Calculated properties

formula & symmetry & theory & result & measured \\
\hline
KAsS2 & R-3 & HSE06 & theoretical minimum direct band gap 2.67 eV & - \\
delafossite CuTaN2 & R-3m & HSE06 & theoretical minimum direct band gap 1.75 eV & - \\
CuTeCl$_{5}$ & C2, #5 & HSE06+D3 & theoretical minimum direct band gap 1.75 eV; mass density 3.52 g/cm3; formation energy with respect to competing phases 55 meV atom⁻¹ & - \\
CaLa(O2)2F & Pnma & HSE06 & theoretical minimum direct band gap 5.08 eV & - \\
Gd$_{2}$ZrO$_{5}$ & Cmcm, #63 & HSE06 & theoretical minimum direct band gap 5.59 eV; theoretical band gap including spin-orbit coupling 5.46 eV & - \\
α-germanium(II) selenide & Pnma, #62 & HSE06 & theoretical minimum direct band gap 1.33 eV & smallest direct gap = 1.15 eV (single crystal, room-temperature absorption) \\
orthorhombic silicon diarsenide & Pbam, #55 & HSE06 & theoretical minimum direct band gap 1.82 eV & - \\
Si$_{2}$TeS & Cc, #9 & HSE06 & theoretical minimum direct band gap 1.06 eV & - \\